Compound	Space group	System	Method	Remark	Result	measured
ordered MgSn0.5Si0.5P2	I-4	-	HSE06	-	a 5.796 angstrom; c-axis length 10.87 angstrom; ρ_calc 2.905 g/cm³; average nearest-neighbor distance 2.359 angstrom	-
RbLi2P	R-3m	-	sX-LDA	-	calculated Eg (direct) 0.775 eV	-
ordered Pb2SnSe0.5Te2.5	P3m1	-	LDA	doubtful: it includes the strain energy of another functional's geometry	formation energy from the elements -0.3 eV per atom	-
NbWO4	Pm	-	HISS	doubtful: it includes the strain energy of another functional's geometry	alloy formation enthalpy from the R3m parent compounds NbO2 and WO2 3.016 meV per atom	-
SrCl4	P-1	-	r2SCAN+D3(BJ)-ATM	-	hole effective mass (harmonic mean over directions) 1.636 m₀	-
scheelite-type LuVO4	I41/a	at a pressure of 10 GPa	LDA	-	average volume per atom 10 Å^3/atom	LuVO4 (I41/amd) at ambient pressure: volume 12.80 Å³/atom (298 K, diffraction)
pyrite-type SiO2	Pa-3	at 3 GPa	HSE06	-	average volume per atom 7 Å^3/atom	SiO2 (P3221) at ambient pressure: volume 12.57 Å³/atom (diffraction)
K2PbSnCl6	R3	-	r2SCAN	-	calculated Eg (direct) 3.260 eV	-
RhCo5	P4/mmm	-	r2SCAN	-	magnetic moment 1.7 μ_B/atom	-
ordered Ga0.4Al0.6	R-3m	-	PBEsol	-	average volume per atom 17 Å^3/atom	-
L12 TiZn3	Pm-3m	-	PBEsol	-	K0 115 GPa	-
Mg2Hg4Se5S	Cm	(100)-plane biaxial strain: +1.5%, cell clamped out of plane	HSE06	-	frequency of the lowest Γ-point optical mode (negative values denote imaginary frequencies) 28.03 cm^-1	-
MgCu2Cd	Fm-3m	-	PBEsol	-	elastic stiffness coefficient c44 73.21 GPa; Poisson's ratio (Hill) 0.338	-
Ir2RhCu	Pmm2	-	PBEsol	-	Poisson's ratio (Hill) 0.294; longitudinal sound speed in the polycrystalline material 5.370 km/s; polycrystalline transverse sound velocity 2.900 km/s; Debye temperature ΘD from the average sound velocity 406.3 K	-
HgBe3S2Se2	Pmm2	-	HSE06	-	calculated Eg (direct) 2.459 eV	-
Ti5In	P4/mmm	-	PBEsol	-	average volume per atom 17 Å^3/atom	-